Calculated properties

LAK predicts that wurtzite InN (P63mc) has an atomic volume of 16.2 A^3/atom. In the lab, InN (P63mc) shows a volume of 15.39 Å³/atom (diffraction). PBE+D3(BJ) predicts that InGa3S4 (P3m1, trigonal) has an atomic volume of 22.7 A^3/atom. DFT-PBEsol predicts that GeSiO4 (C2, monoclinic) (+4.5% uniaxial strain along [001]) has an atomic volume of 16.6 A^3/atom. rVV10 predicts that WSnSe4 (P3m1, trigonal) has an atomic volume of 24.5 A^3/atom. DFT-PBEsol predicts that Pt3Pd3Sb2 (I-4m2, tetragonal) has an atomic volume of 16.1 A^3/atom. PET-OMat-S (machine-learned potential) predicts that HfTa2NbC4 (Cmmm, orthorhombic) (-3% uniaxial strain along [100]) has an atomic volume of 11.4 A^3/atom. PET-OMAD-S (machine-learned potential) predicts that ferroelectric LiNbO3 (R3c) (+0.8% biaxial strain in the (10-10) plane) has an atomic volume of 10.6 A^3/atom. Measurements on unstrained LiNbO3 (R3c) find a volume of 10.62 Å³/atom (293 K, diffraction). DFT-PBEsol predicts that MnPb (P213) has an atomic volume of 19.5 A^3/atom. DFT-PBEsol gives fluorite-type ScH2 (+1% biaxial strain in the (001) plane) an atomic volume of 8.9 A^3/atom. Experimentally, unstrained ScH2 (Fm-3m) has a volume of 9.12 Å³/atom (diffraction). DFT-PBEsol predicts that Ag2CuSn (Fm-3m) has an atomic volume of 16.8 A^3/atom. DFT-PBE predicts that GeSi7 (I-42m) (-0.5% biaxial strain in the (001) plane) has an atomic volume of 20.8 A^3/atom. vdW-DF predicts that EuGe2-type CaSi2 (P-3m1, trigonal) has an atomic volume of 22.5 A^3/atom. In experiments on it, the volume is 22.25 Å³/atom (diffraction). GFN1-xTB (tight binding) gives SiGe (P63mc, hexagonal) (-3% biaxial strain in the (11-20) plane) an atomic volume of 22.3 A^3/atom. DFT-PBEsol gives InAlO3 (I4/mcm) an atomic volume of 9.9 A^3/atom. PET-MAD-S 1.6 (machine-learned potential) predicts that Ba2SnTiO6 (Amm2, orthorhombic) (+1% biaxial strain in the (001) plane) has an atomic volume of 13.8 A^3/atom. MACE-MPA-0 (machine-learned potential) gives Mn5NiSnGe (Amm2, orthorhombic) (-1% uniaxial strain along [001]) an atomic volume of 13.3 A^3/atom.